{"compound": "Li₄SiGeO₆", "space_group": "#8", "system": "-2.4% uniaxial strain along [001]", "method": "vdW-DF2", "electron effective mass m* [m_0]": 0.64}
{"compound": "ScSbO₄", "space_group": "#65", "method": "mBJ", "remark": "doubtful: the differences between the cells may be largely numerical noise or rounding", "electron effective mass m* [m_0]": 0.43}
{"compound": "LaTaO₄", "space_group": "#115", "method": "PBEsol", "electron effective mass m* [m_0]": 0.81}
{"compound": "alpha-Ga₂O₃", "system": "-2% uniaxial strain along [0001]", "measured": "Ga2O3 (alpha (corundum, rhombohedral), R-3c): electron mass 0.297 m_e (film, in the basal plane, infrared ellipsometry)", "method": "LDA", "electron effective mass m* [m_0]": 0.24}
{"compound": "HfSSe", "system": "two-dimensional structure, +2.25% biaxial strain in its plane", "method": "PBE", "electron effective mass m* [m_0]": 0.44}
{"compound": "zinc-blende GeC", "system": "-1.5% biaxial strain in the (110) plane", "method": "LDA", "electron effective mass m* [m_0]": 0.32}
{"compound": "hieratite (K₂SiF₆)", "system": "+1.6% uniaxial strain along [001], other dimensions held", "method": "PBE+D3", "electron effective mass m* [m_0]": 0.57}
{"compound": "GaVO₄", "space_group": "#65", "method": "LDA", "electron effective mass m* [m_0]": 0.72}
{"compound": "MgZn₂O₃", "space_group": "#44", "system": "at 10 GPa", "method": "PBE", "electron effective mass m* [m_0]": 0.24}
{"compound": "Li₂NbTaO₆", "space_group": "#146", "method": "GLLB-SC", "remark": "doubtful", "electron effective mass m* [m_0]": 4.21}
{"compound": "HgSeWO₆", "space_group": "#113", "method": "PBE", "electron effective mass m* [m_0]": 1.11}
{"compound": "InS", "system": "two-dimensional structure, -1.6% uniaxial strain in its plane, at right angles to a shortest lattice vector", "method": "PBE+D2", "electron effective mass m* [m_0]": 0.25}
{"compound": "Cs₂SrV₄O₁₂", "space_group": "#123", "system": "-1.5% uniaxial strain along [001]", "method": "GLLB-SC", "electron effective mass m* [m_0]": 3.20}
{"compound": "Sc₂ZnSiO₆", "space_group": "#14", "system": "+1.5% shear strain between [100] and [010]", "method": "LDA", "electron effective mass m* [m_0]": 2.08}
{"compound": "Sc₂InGaO₆", "space_group": "#146", "system": "+3% uniaxial strain along [1-100], other dimensions held", "method": "LDA", "electron effective mass m* [m_0]": 0.42}
{"compound": "CdSnO₃", "space_group": "#12", "system": "-1% biaxial strain in the (010) plane", "method": "LDA", "electron effective mass m* [m_0]": 0.13}
{"compound": "elpasolite (K₂NaAlF₆)", "method": "PBE+D3(BJ)", "electron effective mass m* [m_0]": 0.54}
{"compound": "wurtzite ZnSe", "system": "at 2 GPa", "measured": "ZnSe (F-43m) at ambient pressure: electron mass 0.16 m_e (298 K, density-of-states)", "method": "r²SCAN", "electron effective mass m* [m_0]": 0.13}
{"compound": "GeSi₄C₅", "space_group": "#8", "system": "at 12 GPa", "method": "PBE", "remark": "doubtful", "electron effective mass m* [m_0]": 0.30}
{"compound": "Ge₈SSe₄Te₃", "space_group": "#6", "system": "+1.5% uniaxial strain along [010]", "method": "LDA", "remark": "doubtful", "electron effective mass m* [m_0]": 0.26}
{"compound": "ZnHfO₃", "space_group": "#161", "system": "+2% biaxial strain in the (11-20) plane", "method": "PBEsol", "electron effective mass m* [m_0]": 0.37}
{"compound": "BaZnCO₃F₂", "space_group": "#176", "system": "+3% biaxial strain in the (10-10) plane", "method": "PBEsol", "electron effective mass m* [m_0]": 0.53}
{"compound": "SnMgSeTe", "space_group": "#156", "method": "RPBE", "remark": "doubtful", "electron effective mass m* [m_0]": 0.20}
{"compound": "InSbSeTe₂", "system": "two-dimensional structure", "method": "PBE", "electron effective mass m* [m_0]": 0.30}